Calculated properties

r²SCAN gives VAl [Pmma] an interband imaginary permittivity ε″ at 3 eV of 16 and an interband imaginary permittivity ε″ at 5 eV of 10.

r²SCAN predicts that rock-salt potassium fluoride has a volume per atom of 18.8 Å^3/atom. Experiment gives it a volume of 19.11 Å³/atom (diffraction).

r²SCAN gives BaMnO₂I [Cmcm] a site-averaged Mn spin moment (incl. induced contributions) of 3.95 μ_B.

r²SCAN gives Rb₂TlBiO₄ [I4̄] a Bi 6s PDOS per atom integrated over occupied states of 1.6, an occupied Bi 6s band center relative to the valence band maximum of -8.86 eV, a Bi 6p PDOS per atom integrated over occupied states of 1.4, an occupied Bi 6p band center relative to the valence band maximum of -3.98 eV, an O 2p PDOS per atom integrated over occupied states of 5.0 and an occupied O 2p band center relative to the valence band maximum of -2.83 eV.

r²SCAN predicts that VRu₂P [Cmcm] has a volume per atom of 13.1 Å^3/atom.

r2SCAN+rVV10 gives Fr₂NaScCl₆ [Fm3̄m] an E_hull of 0.0 meV/atom, a mass density of 4.19 g cm⁻³ and an E_form (SOC) of -2.453 eV per atom.

r²SCAN gives BaNi2As2 [C2/c] a Ni–As nearest-neighbor distance of 2.30 Å and a Ba–As nearest-neighbor distance of 3.28 Å.

r²SCAN predicts that Rb₂CaNp₃O₁₂ [C2/m] has a heat of formation of -2.77 eV per atom.

HSE06 predicts that Ag₂H₂P₂O₇ [Fddd] has a calculated E_gap of 4.02 eV.

r²SCAN predicts that TaCrB [Pnma] has an EFG tensor eigenvalue Vzz for Ta of 3.65 ×10²¹ V/m², a (Vxx − Vyy)/Vzz at the Ta site of 0.76, a magnitude of the Ta quadrupole coupling constant of 280 MHz, a Ta NQR frequency ν_NQR (highest line) of 56.3 MHz, an EFG tensor eigenvalue Vzz for Cr of 3.16 ×10²¹ V/m² and a (Vxx − Vyy)/Vzz at the Cr site of 0.45.

r2SCAN+rVV10 gives C₄H₁₆In₂N₂Sb₂Se₇ [C2/c] an EFG tensor eigenvalue Vzz for N of 1.61 ×10²¹ V/m², a (Vxx − Vyy)/Vzz at the N site of 0.91, a magnitude of the N quadrupole coupling constant of 0.795 MHz, a N NQR frequency ν_NQR (highest line) of 0.776 MHz, an EFG tensor eigenvalue Vzz for In of 4.04 ×10²¹ V/m² and a (Vxx − Vyy)/Vzz at the In site of 0.72.

r2SCAN+U gives Ba₃MnGe₂O₈ [P3̄m1] a net magnetization of 0.00 μB/atom.

r2SCAN+U predicts that copper molybdate (CuMoO₄) [P2/c] has an E_hull of 17 meV/atom and a mass density of 5.68 g cm⁻³.

HSE06 predicts that C₈H₁₄N₂O₉Sr [C2/c] has a calculated E_gap of 6.04 eV.

r2SCAN+rVV10 gives Sr₂OTe [Cmcm] a C44 of 11.7 GPa, a C55 of 27.2 GPa and a C66 of 35.8 GPa.

r²SCAN predicts that ordered AgGa₀.₅Al₀.₅ [Pmm2] has a magnitude of the Al quadrupole coupling constant of 5.17 MHz and an Al NQR frequency ν_NQR (highest line) of 1.40 MHz.

r²SCAN gives Mg₃AgAu₆ [P2₁/m] a volume per atom of 17.4 Å^3/atom.

r²SCAN gives LiSr2PuO6 [P21/c] a net magnetization of 0.00 μB/atom.

r²SCAN gives Ag₃Ga₂Sn [Cmcm] a mean Bader atomic volume of silver of 19.4 Å³, a mean Bader atomic volume of gallium of 17.5 Å³ and a mean Bader atomic volume of tin of 23.2 Å³.

r2SCAN+U gives YbCu₂Mo₃O₁₂ [P2₁/m] an EFG tensor eigenvalue Vzz for Cu of -9.60 ×10²¹ V/m², a (Vxx − Vyy)/Vzz at the Cu site of 0.73, a magnitude of the Cu quadrupole coupling constant of 51.1 MHz and a Cu NQR frequency ν_NQR (highest line) of 27.7 MHz.

r²SCAN predicts that La₂ZnGa₃Al₄ [P4̄m2] has a magnitude of the Zn quadrupole coupling constant of 16.1 MHz and a Zn NQR frequency ν_NQR (highest line) of 4.82 MHz.

r²SCAN predicts that Cs₃Pb₄F₁₂ [Im3̄m] has a mean Bader atomic volume of cesium of 35.4 Å³, a mean Bader atomic volume of lead of 20.4 Å³ and a mean Bader atomic volume of fluorine of 17.2 Å³.

r2SCAN+rVV10 gives C₁₃H₁₁ClN₂OPt [P1̄] a C 2p PDOS per atom integrated over occupied states of 2.7, an occupied C 2p band center relative to the valence band maximum of -5.52 eV, an O 2p PDOS per atom integrated over occupied states of 4.7, an occupied O 2p band center relative to the valence band maximum of -4.42 eV, a Cl 3p PDOS per atom integrated over occupied states of 5.5 and an occupied Cl 3p band center relative to the valence band maximum of -2.68 eV.

r²SCAN predicts that Mn2FeRh [I-4m2] has a saturation magnetization of 0.70 T and a spin polarisation at the Fermi level of -18 %.